First-principles data

Formula; Space group; System; lab value; Functional; Remark; Result
wurtzite cadmium telluride; -; -; CdTe (F-43m): volume = 34.01 Å³/atom (diffraction); r2SCAN+rVV10; -; V/N 34.7 Å3/atom
farringtonite tribasic magnesium phosphate; -; (131̄) slab; -; r²SCAN; -; surface energy per unit area 0.97 J m-2
MgV2O5; Cmcm; -; -; r2SCAN+DMFT at 600 K; -; share of a single magnetic ion species in the poorer gap edge's states by dynamical mean field theory (DMFT) 84 %
intermetallic Fe₂Co₃Ga; No. 164; (112̄0) slab; -; r²SCAN; -; surface energy per unit area 2.43 J m-2
sodium telluride NaTe; No. 60; -; -; HSE06; -; "HSE06 Young's modulus 29 GPa; G 11.4 GPa; B (HSE06) 22 GPa; isotropic aggregate Poisson's ratio 0.279"
intermetallic Mn₂Fe₅Al; No. 139; (114) slab; -; r²SCAN; -; surface energy per unit area 2.15 J m-2
intermetallic YGa₂; No. 191; (112̄0) slab; -; r²SCAN; -; surface energy per unit area 1.40 J m-2
barium dysprosium nickel oxide BaDy₂NiO₅; No. 71; -; -; the RPA on the spins' coupling (on r2SCAN+U's orbitals); -; "RPA energy difference ΔE = E(AFM) − E(FM) -57 meV per magnetic atom; superexchange interaction via one bridging anion in the random-phase approximation -28.7 meV"
ordered CdSe₀.₂₅S₀.₇₅; No. 31; -; -; r2SCAN+rVV10; -; net spin moment 0.00 Bohr magnetons per atom
yttrium zirconium nitride YZr₄N₄; No. 87; -; -; r2SCAN, Reuss's bound at 300 K; -; Reuss bulk modulus K_R at 300 K (r2SCAN) 191.6 GPa
ordered Zr₀.₅Ti₁.₅C; No. 166; (0001) slab; -; r²SCAN; -; surface energy per unit area 2.43 J m-2
FeCrO3; R-3; (0001) surface; -; r²SCAN; -; valence band maximum below the vacuum level 4.48 eV
As; I-43m; -; -; derived from diffusion Monte Carlo on cohesion (with LDA's fixed nodes) and from the RPA on formation and cohesion (on r2SCAN's orbitals); -; cohesive-energy deficit in the random-phase approximation (RPA) 0.10 eV per atom
Zr3NiO; Cmcm; -; -; r²SCAN; -; ΔE_f -1.40 eV per atom
YAG (yttrium aluminum garnet); No. 230; -; optical gap = 6.2 eV (garnet, approximate, ultraviolet absorption); G0W0 with the Bethe-Salpeter equation (from r2SCAN); -; "theoretical optical energy gap from BSE on top of G0W0 6.65 eV; lowest G₀W₀-BSE excitation energy at Q = 0 6.65 eV; theoretical binding energy of the exciton associated with the optical gap 0.79 eV"
intermetallic Nb₃Fe₈Al; No. 156; -; -; r²SCAN; the magnetic order is undecided; net spin moment 1.35 Bohr magnetons per atom
CaMnSe2; R-3m; -; -; r2SCAN+rVV10; -; B_0 63 GPa
intermetallic Y₃Ni₆In₂; No. 229; -; -; PBEsol+DMFT at 600 K with a fixed double counting; -; magnetic-ion PDOS normalized to the total DOS at the poorer DMFT gap edge (0 when the gap is absent or determined by a wide band) 0.00 %
erbium iron silicide Er₃Fe₂Si₃; No. 63; -; -; r2SCAN+DMFT at 600 K with a fixed double counting, paramagnetic; "4f levels left out; 4f moments left out"; "paramagnetic DMFT band gap 0.0 eV; mass enhancement m*/m from DFT+DMFT 1.37; DMFT electronic specific heat coefficient per formula unit 12.9 mJ/(mol K²); largest unscreened (instantaneous) local moment along one axis within DMFT 1.82 Bohr magnetons; largest persistent on-site moment along one axis in the paramagnetic DMFT solution 0.38 Bohr magnetons"
alpha-MnMoO4-type CrVO4; C2/m; -; -; r2SCAN+U; -; net spin moment 0.00 Bohr magnetons per atom
wurtzite gallium(III) phosphide; -; (101̄3) slab; GaP (F-43m): surface energy = 2 J/m² (single crystal, (111) face, indentation bend fracture); r²SCAN; -; surface energy per unit area 1.01 J m-2
bismuth tantalum oxide Bi₇Ta₃O₁₈; No. 1; -; -; r²SCAN; -; ΔE_f -2.02 eV per atom
Sr4Pd3Ge; Pmm2; -; -; r²SCAN; -; net spin moment 0.00 Bohr magnetons per atom
scandium nickel germanide Sc₃Ni₄Ge₄; No. 71; -; -; r²SCAN; -; V/N 14.9 Å3/atom